- MnFe4Pt15 in P4/mmm, no. 123: r²SCAN atomic volume 14.8 A^3/atom
- FePb2C6P6 in P-3, no. 147: HSE calculated Eg 1.53 eV
- GeBiSbTe4 in Cm, no. 8: r2SCAN+rVV10 atomic volume 32.4 A^3/atom
- ScTaMn4 in P4/mmm, no. 123: PET-OMat-S (machine-learned potential) single-crystal elastic constant C44 82.69 GPa, Poisson's ratio νH in the Hill approximation 0.214, vL (polycrystal) 4.707 km/s, transverse acoustic velocity vT in polycrystalline form 2.840 km/s, θD from the mean sound velocity 385.6 K
- C20H20AsF6O4S12 in P-1, no. 2, at 1 GPa: rVV10 electronic density of states near the Fermi level (within about 0.4 eV) 0.069 states/eV per atom
- TiAl5TaMn2 in Cm, no. 8: PET-OMat-S (machine-learned potential) atomic volume 14.6 A^3/atom
- Rb2PbTe2 in Ibam, no. 72, +1.5% biaxial strain in the (001) plane, other dimensions held: GGA-PBEsol mh* (harmonic average over directions) 1.659 mₑ, elastic strain energy 2.034 meV atom⁻¹, mean in-plane stress (negative in compression) 0.476 GPa
- Pb2CaB6O12 in R-3, no. 148: HSE calculated Eg 5.82 eV
- ordered ZnSiP1.5As0.5 in C2, no. 5: PET-OMat-S (machine-learned potential) formation energy -0.29 eV/atom
- Fe2CoPdNi4 in P4/mmm, no. 123: SevenNet-0 (machine-learned potential) formation energy 0.02 eV/atom
- Pd3Sn in Fm-3m, no. 225, on the lattice of Cu3Sn: SCAN electronic density of states near the Fermi level (within about 0.2 eV) 0.339 states/eV per atom, average band velocity magnitude at EF 10.00 10⁵ m/s
- InAl2As3 in Imm2, no. 44, +1% uniaxial strain along [001]: r²SCAN atomic volume 24.6 A^3/atom
- PtIn2SnO6 in R3: DFT-LDA (remark: doubtful: the average over energy may be far from the value at the Fermi level itself, and can even change the other way) electronic density of states near the Fermi level (within about 0.2 eV) 0.059 states/eV per atom
- MgCoMn2B in P4/mmm, no. 123: HSE total magnetic moment per atom 1.79 μ_B/atom
- Pt2Al3 in P-3m1, -1.2% uniaxial strain along [0001]: DFT-LDA atomic volume 15.5 A^3/atom
- Ta2Mo2CN3 in P3m1, no. 156, -1% uniaxial strain along [0001]: r²SCAN average transverse strain 0.264 %
- BeZn2SeTe2 in P3m1, no. 156: r²SCAN formation energy -0.62 eV/atom
- Mg2Cd3ZnS6 in P2/m, no. 10, -3% uniaxial strain along [001]: GGA-PBEsol elastic strain energy 5.560 meV atom⁻¹, axial stress under uniaxial loading (tensile positive) -3.075 GPa
- CaPdSnGe in R3m, no. 160: PET-MAD-S 1.6 (machine-learned potential) single-crystal elastic constant C44 14.43 GPa, Poisson's ratio νH in the Hill approximation 0.407, vL (polycrystal) 3.623 km/s, transverse acoustic velocity vT in polycrystalline form 1.433 km/s, θD from the mean sound velocity 168.1 K
- carbon ditelluride in Pbcn, no. 60: PBEsol+D3 (remark: doubtful) electron effective mass 0.83 mₑ
- Cs2TlInCl6 in P4/mmm, no. 123: GGA-PBEsol electronic density of states near the Fermi level (within about 0.2 eV) 0.164 states/eV per atom
- CaIn2SnO6 in R-3: DSH calculated Eg 5.18 eV
- C3H8ClNO4 in P21/c, at 4 GPa: HSE06+D3 length of lattice vector a 7.877 angstrom, unit-cell edge length b 7.415 angstrom, c 9.241 angstrom, calculated density 1.976 g cm⁻³, avg. NN distance rNN 1.166 angstrom, smallest first-neighbour distance of nitrogen 1.022 angstrom; vs experiment: C3H8ClNO4 (P21/c): a = 8.1, b = 8.269, c = 9.997 Å (single crystal, 293 K, single-crystal X-ray diffraction, on the paper's own axes)
- Sr6In2O in Fm-3m: DFT-LDA calculated Eg 0.00 eV